Calculated properties

formula; symmetry; system; functional; theoretical energy gap [eV]; measured
Ba3Ge4; No. 65; -; HSE06; 0.29; -
Pt2Sn2MoWS12; No. 5; -; LDA; 0.22; -
MoSn3Te8; No. 156; -; HSE12; 0.00; -
SnBr2; Pnma; -3% uniaxial strain along [001]; GW (G0W0@r2SCAN); 3.54; unstrained SnBr2 (Pnma): band gap = 3.4 eV (powder, 300 K, diffuse reflectance)
ferroelectric LiNbO3; R3c; -; PBEsol; 3.46; band gap = 4.19 eV (ultraviolet reflectivity)
KZr2PbO6; No. 15; -; LDA; 0.00; -
Mo3Co4Ni5; No. 123; -1.5% uniaxial strain along [110]; revTPSS; 0.00; -
V2RuIrRh8; No. 12; +2.4% shear strain between [100] and [010]; HSE12s; 0.00; -
L12 CoPt3; -; +2% biaxial strain in the (110) plane, other dimensions held; mTASK; 0.00; -
Ti4Te3SeH4I4; No. 160; -; HSE06; 1.47; -
C4H5NO3; No. 19; at 4 GPa; r2SCANh; 5.36; -
ZrVPd2Si4; No. 47; -; r2SCAN; 0.00; -
Mn2CoGe; P4/mmm; -; rVV10; 0.00; -
V5Si; No. 65; +2% biaxial strain in the (001) plane, other dimensions held; PBEsol; 0.00; -
HgZn3Se3Te; No. 156; -; WC; 0.00; -
Lu2OS2; No. 14; -; r2SCAN; 3.14; -
Sr2CuPd3P4; No. 115; -3% biaxial strain in the (001) plane; PBEsol+DMFT; 0.00; -
C8H4As2; No. 14; -; DSH; 3.01; -
AlGaP2Te4Se4; No. 1; -; PBEsol; 0.37; -
VCoGe; P42/mmc; -; HSE06; 0.54; -
Sc2FeCo3; No. 166; -0.8% biaxial strain in the (0001) plane; HSE06; 0.00; -
Pb7S3SeTe3; No. 160; -; r2SCAN; 0.56; -
C10H6Cl2N2S2; No. 2; at 2 GPa; optB88-vdW; 2.33; -
LuHI2; No. 194; on the lattice of LaHI2; rev-vdW-DF2; 2.50; -